Experimentally, BAs (F-43m) has a volume of 13.63 Å³/atom (diffraction). With LDA, we obtain for cubic boron monoarsenide a volume per atom of 13 Å³ per atom.